Calculated properties

Q: What does TASK give for rhombohedral ZnPb3S3Se (No. 160) (with the lattice vectors of SnPb3S3Se) (remark: doubtful: a control may not isolate what it is meant to, or may not be quite as described)?
A: The calculated smallest valence-to-conduction band gap at the same k-point is 1.502 eV.

Task: estimate the HSE03 result for 2H-molybdenum ditelluride.
Answer: calculated smallest valence-to-conduction band gap at the same k-point 1.267 eV
Experimentally, it has a smallest direct gap of 1.06 eV (roughly, as the A exciton's energy, at an unstated temperature, by spectroscopic ellipsometry, on exfoliated multilayer flakes).

Q: What does GW (G0W0 from r2SCAN) give for Al3P2Sb (I-4m2) (+2% uniaxial strain along [001])?
A: The calculated smallest valence-to-conduction band gap at the same k-point is 2.006 eV.

Q: What does r2SCAN0 give for monoclinic ScGaN2 (No. 10)?
A: The calculated smallest valence-to-conduction band gap at the same k-point is 3.464 eV.

Task: estimate the r2SCAN+D3(BJ) result for orthorhombic Sr2ZnO3 (No. 71).
Answer: calculated smallest valence-to-conduction band gap at the same k-point 1.525 eV

Q: What does HSE06+D3(BJ) give for triclinic TlIn3H4O4 (No. 1)?
A: The calculated smallest valence-to-conduction band gap at the same k-point is 1.335 eV, the m_h* (harmonic average over directions) is 1.772 m_e, the shear modulus (VRH average) is 10.70 GPa, the Young's modulus (Voigt–Reuss–Hill average) is 28.79 GPa and the ν_VRH is 0.345.

Q: What does HSE06 give for Sr2HfSe4 (Pbam) (on the lattice of Sr2HfS4)?
A: The calculated smallest valence-to-conduction band gap at the same k-point is 1.558 eV.

Q: What does HSE06 give for zinc-blende GaN (F-43m) (+2.25% uniaxial strain along [111])?
A: The calculated smallest valence-to-conduction band gap at the same k-point is 2.817 eV.
Experiment gives unstrained GaN (cubic, F-43m) a band gap of 3.3 eV.

Task: estimate the HSE06 result for β-mercury sulfide (No. 216).
Answer: calculated smallest valence-to-conduction band gap at the same k-point 0.412 eV
Measurements on HgS (F-43m) find an optical gap of 0.54 eV (film, absorption edge from transmission and reflection).

Q: What does HSE06 give for triclinic Sc2TeSe3 (No. 1) (biaxially strained by -3% in the (010) plane)?
A: The calculated smallest valence-to-conduction band gap at the same k-point is 1.113 eV.

Q: What does HSE06 give for tetragonal Ba2Mg2As2O (No. 139)?
A: The calculated smallest valence-to-conduction band gap at the same k-point is 1.038 eV.

Q: What does RS-DDH give for Ba2PtSe (P4/mmm)?
A: The calculated smallest valence-to-conduction band gap at the same k-point is 1.886 eV.

Q: What does HSE06 give for monoclinic HgZnCdSe3 (No. 9) (uniaxial strain ε = -2% along [010])?
A: The calculated smallest valence-to-conduction band gap at the same k-point is 1.086 eV, the energy difference ΔE with respect to the unstrained lattice is 1.936 meV atom⁻¹ and the applied uniaxial stress (σ > 0 for tension) is -1.145 GPa.

Task: estimate the LDA+U result for rhombohedral LuCuO2 (No. 166).
Answer: calculated smallest valence-to-conduction band gap at the same k-point 3.211 eV

Task: estimate the r2SCAN result for rhombohedral Mg2Ge3S3Se2 (No. 166).
Answer: calculated smallest valence-to-conduction band gap at the same k-point 0.919 eV

Task: estimate the DD-r2SCANH result for monoclinic Rb2Zn2OSe2 (No. 12) (uniaxial strain ε = +1% along [100]).
Answer: calculated smallest valence-to-conduction band gap at the same k-point 3.870 eV

Task: estimate the DD-r2SCANH result for InGa2Al3As6 (P3m1) (+4.5% biaxial strain in the (0001) plane, other dimensions held).
Answer: calculated smallest valence-to-conduction band gap at the same k-point 1.012 eV

Q: What does DD-RSH-CAM give for tetragonal MgAg2SiSe4 (No. 82)?
A: The calculated smallest valence-to-conduction band gap at the same k-point is 2.732 eV.

Task: estimate the HSE06 result for monoclinic Si2SSe3 (No. 5).
Answer: calculated smallest valence-to-conduction band gap at the same k-point 3.551 eV

Q: What does HSE06 give for tetragonal InScB2Sb4 (No. 121) (remark: doubtful)?
A: The calculated smallest valence-to-conduction band gap at the same k-point is 0.279 eV.

Task: estimate the DD-RSH-CAM result for trigonal LuCuS2 (No. 156).
Answer: calculated smallest valence-to-conduction band gap at the same k-point 3.682 eV

Q: What does sX-LDA give for monoclinic HfZrO4 (HZO) (No. 11)?
A: The calculated smallest valence-to-conduction band gap at the same k-point is 5.843 eV.

Task: estimate the mBEEF result for orthorhombic Al3BP3As (No. 25).
Answer: calculated smallest valence-to-conduction band gap at the same k-point 1.310 eV

Q: What does MVS give for hexagonal MgZnSSe (No. 186) (P = 4 GPa)?
A: The calculated smallest valence-to-conduction band gap at the same k-point is 3.671 eV.